formula & space group & theory & volume [Å³/atom] & measured \\
\hline
thallium dysprosium copper selenide Tl₂DyCuSe₃ & #160 & DFT-r2SCAN & 26.8 & - \\
Rb2LiAlH6 & Fm-3m & rev-vdW-DF2 & 13.0 & - \\
TiGe₂TeF₆ & #1 & r²SCAN+rVV10 & 18.3 & - \\
indium sulfide InS & #58 & DFT-r2SCAN & 25.0 & volume = 23.29 Å³/atom (diffraction) \\